Q: What does GGA-PBE give for a Hg substitutional on Zn (Hg_Zn) in GeSb2Zn [P-4m2] (1 in 8)?
A: The DOS within ~0.4 eV of EF is 0.421 states/eV per atom.

Task: estimate the LDA result for the (010) surface of β-silver(I) telluride (8.8 Å film).
Answer: workfunction 4.91 eV

Task: estimate the GGA-PBE result for the (11-20) surface of Hg4ZnS5 [R3m] (8.3 Å film).
Answer: valence band maximum below the vacuum level 5.73 eV

Task: estimate the GGA-PBE result for the (010) surface of Ni2GeSi [Pmc21] (5.7 Å film).
Answer: mean NN distance 2.282 Å, extent of the slab's atomic coordinates along the surface normal 4.185 Å and shortest interatomic distance 2.239 Å

Task: estimate the HSE result for the (001) surface of NiWO4 (nickel(II) tungstate) [P2/c] (4.9 Å film).
Answer: calculated VBM–CBM gap 3.79 eV
Experimentally, bulk NiWO4 (monoclinic wolframite, P2/c) has a band gap of 3.0 eV (powder, 300 K, optical absorption).

Task: estimate the GGA-PBE result for the (001) surface of monoclinic cupric fluoride [P2_1/c] (7.0 Å film).
Answer: mean NN distance 1.881 Å, extent of the slab's atomic coordinates along the surface normal 6.715 Å and shortest interatomic distance 1.867 Å

Task: estimate the r²SCAN result for a neutral Ta-site vacancy (V_Ta) in C3Ta2Ti [I4/mmm] (30-atom cell).
Answer: DOS within ~0.4 eV of EF 0.226 states/eV per atom

Task: estimate the GGA-PBE result for a (100)-oriented slab of TiO2 (titania) (about 9 Å thick, with Se for the outermost O) (remark: doubtful).
Answer: DOS within ~0.2 eV of EF 0.343 states/eV per atom

Task: estimate the LDA result for VWN2 [P-6m2].
Answer: DOS within ~0.4 eV of EF 0.344 states/eV per atom

Q: What does vdW-DF2 give for an ultrathin sheet of In3SSe2 [Cm] (1 layer)?
A: The CBM effective mass is 0.20 m_e.

Q: What does MACE-MPA-0 (machine-learned potential) give for LaAlGe [I41md]?
A: The formation energy is -0.72 eV/atom.

Task: estimate the GGA-PBEsol result for CuFeSe2 (copper iron selenide) [P-42m].
Answer: DOS within ~0.4 eV of EF 0.399 states/eV per atom and largest on-site spin moment 2.780 Bohr magnetons

Task: estimate the GGA-PBEsol result for the (11-20) surface of AlAsGaN [P3m1] (5.3 Å film).
Answer: valence band maximum below the vacuum level 5.03 eV

Q: What does GGA-PBEsol give for a neutral Eu vacancy in EuB6 [Pm-3m] (28-atom cell)?
A: The net spin magnetization integrated over the cell is 19.63 Bohr magnetons and the largest on-site spin moment is 6.551 Bohr magnetons.

Task: estimate the PET-OMAD-S (machine-learned potential) result for δ-TiH2 [Fm-3m].
Answer: formation energy -0.60 eV/atom
Measurements on it find a formation enthalpy of -144 kJ/mol (cubic, 298 K).

Q: What does LDA give for the (001) surface of α-cristobalite SiO2 [P43212] (12.0 Å film)?
A: The E_vac − E_CBM is 4.46 eV.
As measured, SiO2 (amorphous) has an electron affinity of 0.9 eV (298 K).

Task: estimate the LDA result for NiPdSi2Ti2 [Pmc2_1] (remark: doubtful: it includes the strain energy of another functional's geometry).
Answer: formation energy -0.89 eV/atom

Q: What does SCAN give for the (001) surface of B1 rubidium fluoride (11.5 Å film) (remark: doubtful: it includes the strain energy of another functional's geometry)?
A: The E_surf is 0.20 J m⁻².

Task: estimate the PBE+D3(BJ) result for an ultrathin sheet of 2H-lead(II) iodide (1 layer).
Answer: calculated Eg (direct) 2.926 eV
Measurements on bulk PbI2 (P-3m1) find a band gap of 2.5 eV (earlier measurements by other methods).

Task: estimate the GGA-PBEsol result for AlVC2 [P63mc].
Answer: directionally averaged hole effective mass (harmonic mean) 1.290 m_e, Voigt–Reuss–Hill shear modulus 61.39 GPa, E_VRH 163.9 GPa, c11 294.0 GPa and c12 175.3 GPa

Q: What does GGA-PBEsol give for the (110) surface of Mo (molybdenum) [Im-3m] (15.7 Å film)?
A: The workfunction is 4.64 eV.
Experiment gives it a work function of 4.95 eV ((110) face).

Task: estimate the r²SCAN result for ordered Hf0.5Zr0.5N [C2/m].
Answer: DOS within ~0.2 eV of EF 0.303 states/eV per atom

Q: What does PET-OMAD-S (machine-learned potential) give for NaLiCu2Se2 [P4mm]?
A: The B0 is 34 GPa.

Task: estimate the PBE+D3(BJ) result for the (100) surface of MgZn2S2Se [I-4m2] (6.0 Å film) (remark: doubtful: it includes the strain energy of another functional's geometry).
Answer: E_surf 0.75 J m⁻²